Q: What does DFT-PBEsol give for CuPS (Pmn21, orthorhombic)?
A: The mean atomic volume is 15.5 Å³ per atom.

Q: What does DFT (r2SCAN) give for HgScAu2Si2 (P-6m2, hexagonal)?
A: The mean atomic volume is 18.5 Å³ per atom.

Q: What does MACE-MPA-0 (machine-learned potential) give for Sn2Si3C4Ge (I-4m2, tetragonal)?
A: The G_VRH is 58.54 GPa, the VRH Young's modulus is 153.1 GPa, the C11 is 219.0 GPa, the C12 is 55.66 GPa, the C13 is 111.8 GPa and the C33 is 201.9 GPa.

Q: What does MACE-MPA-0+D3(BJ) (machine-learned potential) give for LaBiO4 (C2/c)?
A: The formation energy per atom is -2.24 eV per atom.

Task: estimate the hybrid DFT (HSE06) result for InAl3N3As (Pm) (remark: without LO-TO splitting).
Answer: highest-frequency Γ mode without LO–TO splitting 726 cm⁻¹

Q: What does BEEF-vdW give for K5PS (P4/mmm)?
A: The mean atomic volume is 34.2 Å³ per atom.

Q: What does hybrid DFT (HSE06) give for VRh (Cmmm, orthorhombic)?
A: The mean atomic volume is 13.2 Å³ per atom.
As measured, VRh (P4/mmm) has a volume of 13.58 Å³/atom (diffraction).

Task: estimate the PET-OMAD-S (machine-learned potential) result for SrCaPt3Zn (R3m) (at 10 GPa) (remark: without LO-TO splitting).
Answer: highest-frequency Γ mode without LO–TO splitting 275 cm⁻¹

Task: estimate the HSE06+D3 result for YFI2 (P63/mmc, hexagonal) ((11-20) plane strained biaxially by -1.5%).
Answer: calculated VBM–CBM gap 3.51 eV

Task: estimate the vdW-DF-cx result for Ba2Ga2TaNbO10 (P-1) (remark: doubtful: it includes the strain energy of another functional's geometry).
Answer: E_mix (ref. BaGaTaO5 and BaGaNbO5, both C2/c) -2.506 meV per atom

Task: estimate the r²SCAN+D4 result for AgInAt4 (I-4).
Answer: hole effective mass (harmonic mean over directions) 0.592 m0

Q: What does PET-OMat-S (machine-learned potential) give for Sc2SbTe (P4/mmm) (remark: without LO-TO splitting)?
A: The highest-frequency Γ mode without LO–TO splitting is 206 cm⁻¹.

Q: What does DFT-PBEsol give for B1 indium phosphide (uniaxially strained by -2.25% along [111]) (remark: without LO-TO splitting)?
A: The highest-frequency Γ mode without LO–TO splitting is 179 cm⁻¹.
Experiment gives unstrained InP (zinc blende, F-43m) a highest zone-centre phonon of 305 cm⁻¹ (single crystal, 300 K, Raman scattering).

Task: estimate the PET-OMat-S (machine-learned potential) result for Cu2Ga2Al (P-3m1, trigonal) (remark: without LO-TO splitting).
Answer: highest-frequency Γ mode without LO–TO splitting 292 cm⁻¹

Q: What does PET-OMat-S (machine-learned potential) give for MnCo2Sn3 (Cmmm) (+2% biaxial strain in the (100) plane)?
A: The E(ε) − E(0) is 9.333 meV per atom and the mean in-plane stress (negative in compression) is 3.947 GPa.

Task: estimate the DFT-PBEsol result for HgZn2SeTe2 (Imm2, orthorhombic) (uniaxially strained by +1% along [010]) (remark: without LO-TO splitting).
Answer: highest-frequency Γ mode without LO–TO splitting 192 cm⁻¹